* BaGe$_2$ (barium digermanide) [P6/mmm, no. 191]: rev-vdW-DF2 average volume per atom 29.0 Å³ per atom [measured: BaGe2 (I41/amd): volume 27.76 Å³/atom (diffraction)]
* MgBa$_2$F$_6$ [I4/mmm, no. 139]: DFT-r2SCAN average volume per atom 14.7 Å³ per atom
* SnCoMn [Cmcm, no. 63]: DFT-r2SCAN average volume per atom 15.0 Å³ per atom
* YCu3P2 [P-3m1]: r²SCAN+rVV10+SOC average volume per atom 14.7 Å³ per atom
* NdOAt [P4/nmm, no. 129]: rVV10 average volume per atom 26.9 Å³ per atom
* Al$_2$Ca [R$\bar{3}$m, no. 166]: TM (remark: doubtful: it relaxed to a cell whose proportions differ from the given one's by over 8%) average volume per atom 23.1 Å³ per atom [measured: Al2Ca (Fd-3m): volume 21.49 Å³/atom (diffraction)]
* Ti5IrGa2 [I4/mmm]: DFT-r2SCAN average volume per atom 15.5 Å³ per atom
* In$_3$Al$_3$N$_3$P$_2$As [P1, no. 1]: DFT-r2SCAN average volume per atom 17.5 Å³ per atom
* Ga$_{12}$AuPtSr$_2$ [I4/mmm, no. 139], +2% (100) biaxial strain: DFT-PBEsol average volume per atom 19.8 Å³ per atom
* Fe$_4$Si$_3$Ge$_3$ [C222, no. 21]: PET-OMat-S+D3(BJ) (machine-learned potential) average volume per atom 12.5 Å³ per atom
* Sc$_2$GeO$_4$ [R$\bar{3}$m, no. 166], under 3 GPa pressure: DFT-r2SCAN average volume per atom 12.5 Å³ per atom
* C6H8Al2O4 [P-1], at 4.5 GPa: PET-OMat-S+D3(BJ) (machine-learned potential) average volume per atom 8.3 Å³ per atom
* BiAuSr [P4/nmm, no. 129]: DFT-PBEsol average volume per atom 29.2 Å³ per atom [measured: BiAuSr (P63/mmc): volume 28.80 Å³/atom (diffraction)]
* ZnCaSr$_4$ [P4/mmm, no. 123], -3.6% (001) biaxial strain: PET-MAD-S 1.6 (machine-learned potential) average volume per atom 42.2 Å³ per atom
* ZnRu$_3$Si$_2$ [P4/mmm, no. 123], under 9 GPa pressure: DFT-PBEsol average volume per atom 12.2 Å³ per atom
* YLaH$_2$I$_4$ [C2/m, no. 12]: PET-OMat-S+D3(BJ) (machine-learned potential) average volume per atom 27.2 Å³ per atom
* Pd2CuSn4 [R-3m], +3% biaxial strain in the (11-20) plane: PET-MAD-S 1.6 (machine-learned potential) average volume per atom 21.3 Å³ per atom
* NbW3Co8 [P-4m2]: DFT-PBEsol average volume per atom 11.8 Å³ per atom
* MnGe$_4$S$_5$ [I4, no. 79]: PET-OMat-S (machine-learned potential) (remark: not the ground state) average volume per atom 20.3 Å³ per atom
* C18H10Cl2N2O4 [P21/c]: r²SCAN+D3(BJ) average volume per atom 10.0 Å³ per atom [measured: volume 10.73 Å³/atom (305 K, diffraction)]
* Ca8Pd6CuAg [Fmm2]: CHGNet 0.3.0 (machine-learned potential) average volume per atom 24.0 Å³ per atom
* NbHf$_2$Mg$_2$ [I4/mmm, no. 139]: PET-OMat-S (machine-learned potential) (remark: doubtful: it relaxed to a cell whose proportions differ from the given one's by over 8%) average volume per atom 21.8 Å³ per atom
* Mn$_2$Li$_2$Na$_{12}$O$_9$ [P$\bar{3}$, no. 147]: PBE+U average volume per atom 14.1 Å³ per atom
* Ni$_2$FeTe$_4$ [C2/m, no. 12], +1% (100) biaxial strain: DFT-PBEsol average volume per atom 19.4 Å³ per atom
* MoVHf$_4$N$_4$ [Cm, no. 8]: DFT-PBEsol average volume per atom 12.5 Å³ per atom
* Ag2ZnSiS4 [I-4], -3% biaxial strain in the (001) plane: DFT-HSE06 average volume per atom 20.6 Å³ per atom
* BaIrGa2 [Cmmm]: DFT-PBEsol average volume per atom 22.8 Å³ per atom
* Sn2Ge2SSe3 [I4/mmm]: DFT-PBEsol average volume per atom 23.4 Å³ per atom
* Cs$_4$Cu$_2$PBi [Amm2, no. 38]: DFT-PBEsol average volume per atom 35.7 Å³ per atom
* NiB$_2$SiO$_6$ [R$\bar{3}$, no. 148]: AM05 average volume per atom 8.0 Å³ per atom
* NiCoRuSi$_6$ [Imm2, no. 44], under 9 GPa pressure: DFT-r2SCAN average volume per atom 12.8 Å³ per atom
* La$_3$B$_2$C$_2$As$_2$ [C2/m, no. 12]: DFT-PBEsol average volume per atom 20.1 Å³ per atom